The (001) surface plane of PtCo in C2/m (slab thickness = 4.4 Å) was studied in PBEsol, where its net magnetization equals 1.23 μ_B/atom. A neutral N vacancy (next to 1 Ge, 1 Si and 2 Sn) in Sn3GeSi2N8 in Imm2 (28-atom cell) was studied in PBEsol, where its average nearest-neighbor outward relaxation at the defect site equals -0.002 Å and its displacement d_max of the most displaced host atom equals 0.258 Å. Within MACE-MPA-0 (machine-learned potential), a neutral Na-on-Bi antisite (Na_Bi) in CuAu-type BiNa (32-atom simulation cell, Bi-rich chemical potentials) is found to have a defect formation energy of 0.87 eV. Within LDA, the (100) surface plane of NiCo₂Si₆ in Immm (slab thickness = 7.5 Å) is found to have an average DOS within approximately ±0.2 eV of the Fermi level of 0.530 states/eV per atom. Experimentally, Ge (Fd-3m) has a density of 5.3 g/cm³. R8 Ge in R3̄ was studied in PBE, where its lattice parameter a equals 10.01 Å, its c lattice constant equals 5.971 Å, its ρ equals 5.581 g/cm^3, its average nearest-neighbor distance equals 2.511 Å and its shortest distance between non-H atoms equals 2.506 Å. Within WC, the (110) surface plane of TaAgS₃ in Cmcm (slab thickness = 13.0 Å) (remark: doubtful: it includes the strain energy of another functional's geometry) is found to have a surface energy γ of 1.00 J/m^2. A K substitutional on Rb in rubidium tin fluoride (Rb2SnF6) in P-3m1, #164 (site fraction 1/6) was studied in r²SCAN (remark: doubtful), where its c lattice constant equals 4.744 Å. Within MACE-MPA-0+D3(BJ) (machine-learned potential), the (010) surface plane of InScYN₃ in Imm2 (slab thickness = 9.4 Å) is found to have a surface energy γ of 1.42 J/m^2. Within SevenNet-0 (machine-learned potential), a neutral Ga-on-Al antisite (Ga_Al) (site 3 of 5) in Al₅GaN₆ in Cm (pure-element reservoirs, 36-atom supercell) is found to have a defect formation energy of 1.82 eV. The (100) surface of BaNi2P2 in I4/mmm (7.9 Å film) was studied in vdW-DF-C09, where its surface energy γ equals 1.27 J/m^2. Within PBE0@PBE, an isolated sheet of ordered SnS₁.₅Se₀.₅ in Cm (2L) is found to have a calculated band-gap energy of 2.40 eV. A neutral Hf-on-Ta antisite in HfTa3C4 in Pm-3m (32-atom cell) was studied in PBE (remark: doubtful), where its average DOS within approximately ±0.4 eV of the Fermi level equals 0.300 states/eV per atom. Within vdW-DF-C09, WVS4 in P-6m2 is found to have an average DOS within approximately ±0.4 eV of the Fermi level of 0.330 states/eV per atom, a spin polarisation near the Fermi level of -14.97 % and a max. atomic spin moment ms of 0.578 μB. Within PBEsol, GaInO₃ in R32 is found to have an average high-frequency dielectric constant of 4.804 and a static refractive index n(0) averaged over directions of 2.192. In experiments on Al4C3 (R-3m), the band gap is 2.3 eV (single crystal, optical absorption). Within HSE06, rhombohedral Al₄C₃ is found to have a calculated band-gap energy of 2.19 eV. MnNiTi2O6 in R3 was studied in r²SCAN (remark: not the ground state), where its volume equals 10.4 Å³/atom. ordered Cd₀.₅Hg₀.₅Se₀.₅Te₀.₅ in R3m was studied in PBEsol, where its ΔEf equals -0.30 eV/atom. Within vdW-DF, a substitutional Sb impurity at the Se site (Sb_Se) (site 1 of 2) in ordered In₀.₂₅Ga₀.₇₅Se₀.₅S₀.₅ in P3m1 (1 out of 8) (remark: doubtful: it includes the strain energy of another functional's geometry) is found to have a ΔE_sub of 2.10 eV. ordered GeS₀.₅Se₀.₂₅Te₀.₂₅ in Pm was studied in rVV10, where its lattice parameter a equals 4.608 Å, its unit-cell parameter b equals 3.914 Å, its c lattice constant equals 11.10 Å, its ρ equals 4.654 g/cm^3, its average nearest-neighbor distance equals 2.557 Å and its conventional unit cell angle β equals 90.13 °. Within SevenNet-0 (machine-learned potential), the (010) surface of Ti2Nb3CN4 in Immm (4.3 Å film) is found to have a surface energy γ of 1.22 J/m^2. Within PBE, a neutral Ag vacancy in KRbAgAlF6 in F-43m (40-atom cell) is found to have a net spin magnetic moment per cell of 1 μB and a max. atomic spin moment ms of 0.239 μB. The (110) surface of Eu2STe in P4/mmm (6.2 Å film) was studied in PET-OMat-S (machine-learned potential), where its surface energy γ equals 0.26 J/m^2. Within PBEsol, WP2 in P-6m2 is found to have a Hill shear modulus of 84.46 GPa, a Hill Young's modulus EH of 215.6 GPa, an elastic constant C11 of 221.6 GPa, an elastic constant C12 of 76.30 GPa, an elastic constant C13 of 127.0 GPa and an elastic constant C33 of 458.8 GPa. The (10-10) surface of WN in P63/mmc (7.3 Å film) was studied in PBE, where its calculated band-gap energy equals 0.00 eV.